[DFT-r2SCAN] sinoite (disilicon dinitride oxide), (001) in-plane biaxial strain of +4.5%: lattice constant a = 9.288 Å, unit-cell edge length b = 5.749 Å, c = 4.775 Å, ρ = 2.610 g cm⁻³, mean distance to the closest neighbouring atom = 1.690 Å, minimum first-shell coordination distance d_min of Si = 1.662 Å; vs measured: Si2N2O (Cmc21): a = 8.843, b = 5.473, c = 4.835 Å (diffraction, on the paper's own axes); unstrained Si2N2O (sinoite, Cmc21): density 2.84 g/cm³
[DFT-r2SCAN] magnesium cadmium zinc sulfide MgCdZnS3 (No. 44): lattice constant a = 3.974 Å, unit-cell edge length b = 3.978 Å, c = 17.04 Å, ρ = 3.678 g cm⁻³, mean distance to the closest neighbouring atom = 2.415 Å, mean interatomic distance between sulfur and its 4 nearest neighbouring atoms = 2.445 Å
[DFT-r2SCAN] sodium hafnium tungsten oxide Na2HfWO6 (No. 148): lattice constant a = 5.515 Å, c = 13.64 Å, ρ = 6.995 g cm⁻³, mean distance to the closest neighbouring atom = 2.024 Å
[DFT-r2SCAN] intermetallic RuAl2 (No. 139), +2.25% [001] uniaxial strain: lattice constant a = 3.104 Å, c = 8.631 Å, ρ = 6.192 g cm⁻³, mean distance to the closest neighbouring atom = 2.581 Å, minimum first-shell coordination distance d_min of Al = 2.581 Å, maximum distance from Al to its first-shell neighbors = 3.104 Å; vs measured: unstrained RuAl2 (Fddd): density 6.206 g/cm³ (X-ray)